## Lu₃MgH₄ (space group P4/mmm)
r²SCAN results
volume: 14.4 Å³ per atom

## K₂LiFeF₆ (space group P4/mmm)
r2SCAN+U results
volume: 13.0 Å³ per atom

## LiAlH4 (space group I41/a)
r²SCAN results
volume: 8.9 Å³ per atom
observed: LiAlH4 (P21/c): volume = 11.47 Å³/atom (diffraction)

## Rb₂TlInTe₄ (space group I-42m)
r2SCAN+rVV10 results
volume: 36.4 Å³ per atom

## KInSn₂ (space group I-42d)
r²SCAN results
volume: 32.5 Å³ per atom

## Y₂Pt₂In (space group C2/c), ISPIN = 1
r²SCAN results
volume: 21.9 Å³ per atom

## chromium(II,III) fluoride (space group Cmmm)
GGA-PBE results
volume: 15.2 Å³ per atom
observed: Cr2F5 (C2/c): volume = 12.85 Å³/atom (diffraction)

## RbKGeF₆ (space group P6₃mc)
HSEsol results
volume: 15.4 Å³ per atom

## Li₃NiMn₂O₆ (space group C2)
r2SCAN+U results
volume: 8.6 Å³ per atom

## AgTa(BO3)2 (space group R-3)
r²SCAN results
volume: 11.2 Å³ per atom

## YbPtIn (space group Pnma)
GGA-PBE results
volume: 22.4 Å³ per atom

## TiGa₂ (space group Cmmm)
r²SCAN results
volume: 15.4 Å³ per atom

## Sr₃Cr₂O₈ (space group R-3m)
GGA-PBE results
volume: 14.3 Å³ per atom
observed: volume = 13.89 Å³/atom (diffraction)

## AlRuO₄ (space group I4₁md)
HSE results
volume: 9.7 Å³ per atom

## KTl₃CuCl₅ (space group P-4m2)
r2SCAN+rVV10 results
volume: 25.3 Å³ per atom

## CsCeAuSe₃ (space group Cmcm)
r2SCAN+rVV10 results
volume: 29.9 Å³ per atom

## RbAg₂F₅ (space group Cmmm)
r²SCAN results
volume: 16.2 Å³ per atom

## Nb3Ni12Rh8B6 (space group Fm-3m)
r²SCAN results
volume: 11.2 Å³ per atom

## CoNi₃Ge₃Sb (space group Pm)
r²SCAN results
volume: 14.2 Å³ per atom

## KLiS₂O₇ (space group C2)
r²SCAN results
volume: 14.6 Å³ per atom

## Tl₂CrTiCl₆ (space group C2)
r²SCAN results
volume: 25.9 Å³ per atom

## TlCuFeS₂ (space group Cc)
r²SCAN results
volume: 20.0 Å³ per atom

## AgSeS₂ (space group P2/c)
GGA-PBE results
volume: 27.4 Å³ per atom

## MgTa2H4 (space group C2/m)
r²SCAN results
volume: 9.3 Å³ per atom